Calculated properties

1. CsCl-type rubidium fluoride: r²SCAN shear modulus 17.7 GPa, elastic modulus 45.9 GPa, transverse contraction ratio 0.29, mass density 4.51 g/cm³, bulk modulus (K) 37.3 GPa, universal elastic anisotropy index 3.1 [expt.: RbF (Fm-3m): bulk modulus 27.7 GPa (295 K, average of room-temperature measurements in Landolt-Börnstein); RbF (NaCl structure, Fm-3m): Young's modulus 33.35 GPa (polycrystal, 298 K, Voigt-Reuss-Hill average of single-crystal constants, from single-crystal elastic constants), Poisson's ratio 0.299 (polycrystal, 298 K, Voigt-Reuss-Hill average of single-crystal constants, from single-crystal elastic constants), density 3.8665 g/cm³; RbF (rocksalt, Fm-3m): shear modulus 13 GPa]